Computed values

crystal & symmetry & case & theory & remark & result & observed \\
\hline
C₄H₁₂F₄O₂Se₂Sn₂ & P1̄, #2 & uniaxially strained by +2.4% along [100], zero transverse strain & r2SCAN+D3(BJ)-ATM & - & hole mass (harmonic mean over directions) 2.354 m_e & - \\
ReCr₈ & I4/mmm, #139 & - & PET-OMat-S (machine-learned potential) & - & shear modulus (Hill average) 122.8 GPa; Young's modulus (Hill average) 310.9 GPa; elastic constant C11 421.1 GPa; elastic constant C12 120.8 GPa; elastic constant C13 119.6 GPa; elastic constant C33 424.5 GPa & - \\
cubic In₂O₃ & - & +1.5% (111) biaxial strain & r2SCAN meta-GGA & - & volume 13.4 Å³/atom & unstrained In2O3 (Ia-3): volume = 12.94 Å³/atom (diffraction) \\
Ca2FeO3Cl & P4/nmm & +2% biaxial strain in the (001) plane & r2SCAN meta-GGA & - & lattice constant a 3.913 Å; lattice constant c 13.43 Å; density 3.546 g/cm³; mean distance to the nearest neighbour 2.185 Å; shortest distance from O to its first shell of neighbours 1.870 Å; longest distance from O to its first shell of neighbours 1.982 Å & unstrained Ca2FeO3Cl (P4/nmm): a = 3.848, c = 13.65 Å (diffraction) \\
Cs₂CaZn₂S₄ & C2/m, #12 & - & SevenNet-l3i5 (machine-learned potential) & - & volume 27.7 Å³/atom & - \\
C₇H₁₀O₅ & P2₁, #4 & - & DFT-LDA & doubtful & hole mass (harmonic mean over directions) 6.589 m_e & - \\
MoAu₄ & C2/m, #12 & - & r2SCAN meta-GGA & - & density of states within about 0.4 eV of the Fermi level 0.533 states/eV per atom; largest spin moment on one atom 2.166 μB & - \\
C₂Cl₁₆Si₆ & P1̄, #2 & P = 4.5 GPa & HSE06+D3(BJ) & - & volume 20.1 Å³/atom & - \\
CuInSn₂O₆ & R3, #146 & -2% [112̄0] uniaxial strain & DFT (PBEsol) & - & computed band gap 0.00 eV & - \\
Ga₂ScAl₃N₄P₂ & Cm, #8 & -1% (001) biaxial strain & r2SCAN meta-GGA & - & energy relative to the unstrained cell 2.199 meV/atom; mean in-plane stress, positive in tension -2.390 GPa & - \\
Ta₆PtAl & Pm3̄, #200 & in the V₆PtAl lattice & DFT (PBEsol) & - & Poisson's ratio (Hill average) 0.350; longitudinal speed of sound in a polycrystal 6.074 km/s; transverse speed of sound in a polycrystal 2.917 km/s; elastic Debye temperature 411.3 K & - \\
TaP & I4₁md, #109 & -0.8% [110] uniaxial strain & DFT (PBEsol) & - & volume 15.4 Å³/atom & - \\
C₂₀H₁₄N₂S₆ & P2₁/c, #14 & - & DD-RSH-CAM & - & computed smallest direct gap 2.548 eV & - \\
RuNi2Pt2Pd & I4mm & - & HSE06 hybrid DFT & - & density of states within about 0.4 eV of the Fermi level 0.501 states/eV per atom; spin polarisation near the Fermi level -3.64 %; largest spin moment on one atom 1.244 μB & - \\
C2As2O6S2 & C2/c & at 6 GPa & rVV10 & without LO-TO splitting & highest zone-center phonon 1541 cm-1 & - \\
Mg₃Sn₂ZnO₆ & P4mm, #99 & P = 4.5 GPa & r2SCAN meta-GGA & - & hole mass (harmonic mean over directions) 1.729 m_e & - \\
TiZr₂C₂ & Immm, #71 & - & SevenNet-0 (machine-learned potential) & - & shear modulus (Hill average) 63.77 GPa; Young's modulus (Hill average) 168.2 GPa; Poisson's ratio (Hill average) 0.319; longitudinal speed of sound in a polycrystal 6.452 km/s; transverse speed of sound in a polycrystal 3.327 km/s; elastic Debye temperature 453.1 K & - \\
Ir₄Ru₅Ni & P4/mmm, #123 & - & r2SCAN meta-GGA & - & density of states within about 0.2 eV of the Fermi level 1.030 states/eV per atom & - \\
CrFe₅Al₂ & I4/mmm, #139 & uniaxially strained by +2.4% along [001], zero transverse strain & DFT (PBEsol) & - & density of states within about 0.2 eV of the Fermi level 0.932 states/eV per atom; spin polarisation near the Fermi level 32.96 %; largest spin moment on one atom 2.241 μB; magnetocrystalline anisotropy (positive for an easy axis) 0.006 meV/atom; magnetocrystalline anisotropy per volume (positive for an easy axis) 0.090 MJ/m³; orbital moment of the most magnetic element 0.022 μB & - \\
Rb & I4₁/amd, #141 & - & vdW-DF & - & density of states within about 0.2 eV of the Fermi level 0.620 states/eV per atom; mean Fermi velocity 7.666 10⁵ m/s; energy relative to the bcc structure 175.8 meV/atom & - \\
Rn & P63/mmc & - & r2SCAN+D3(BJ) & - & electron effective mass 0.32 m_e & - \\
Sc₄ZrTaCo₆ & I4/mmm, #139 & - & SevenNet-0 (machine-learned potential) & - & elastic constant C44 24.36 GPa; Poisson's ratio (Hill average) 0.406; longitudinal speed of sound in a polycrystal 4.729 km/s; transverse speed of sound in a polycrystal 1.883 km/s; elastic Debye temperature 256.0 K & - \\
Sr₂NiTeO₆ & I4/m, #87 & - & LDA+U & not the ground state & largest spin moment on one atom 1.786 μB & - \\
La₄SiSbTe₂ & Imma, #74 & - & SevenNet-0 (machine-learned potential) & - & volume 33.7 Å³/atom & - \\
LaZrNO2 & Imma & - & HSE06@PBE & - & computed smallest direct gap 3.172 eV & LaZrNO2 (Pnma): band gap = 2.8 eV \\
IrIn₂BiO₈ & Cmmm, #65 & -0.8% (001) biaxial strain & DFT (PBEsol) & - & density of states within about 0.4 eV of the Fermi level 0.284 states/eV per atom; spin polarisation near the Fermi level 12.00 %; largest spin moment on one atom 0.786 μB; energy relative to the unstrained cell 1.541 meV/atom; mean in-plane stress, positive in tension -2.100 GPa & - \\
Hf₅Ru₄Co & P4/mmm, #123 & - & r2SCAN meta-GGA & - & computed band gap 0.00 eV & - \\
Al₃B₄Sb₅As₂ & Imm2, #44 & - & r2SCAN meta-GGA & - & density 4.960 g/cm³; mean distance to the nearest neighbour 2.373 Å; lattice constant a 3.860 Å; lattice constant b 3.874 Å; lattice constant c 39.53 Å; mean distance from the Sb site to its first shell of neighbours 2.434 Å & - \\
TiSHCl & R3m, #160 & -0.8% (0001) biaxial strain & DFT-LDA & - & computed band gap 1.17 eV & - \\
Nb5Mo4 & P-3m1 & - & r2SCAN meta-GGA & - & lattice constant a 4.556 Å; lattice constant c 8.414 Å; density 9.314 g/cm³; mean distance to the nearest neighbour 2.748 Å & - \\
Rb₂Sn₂AsBi & P3m1, #156 & in the Rb₂Sn₂SbBi lattice & HSE06 hybrid DFT & - & computed band gap 0.33 eV & - \\
FeWP₂ & P6₃/mmc, #194 & - & r2SCAN meta-GGA & doubtful: the average over energy may be far from the value at the Fermi level itself, and can even change the other way & density of states within about 0.4 eV of the Fermi level 0.675 states/eV per atom & - \\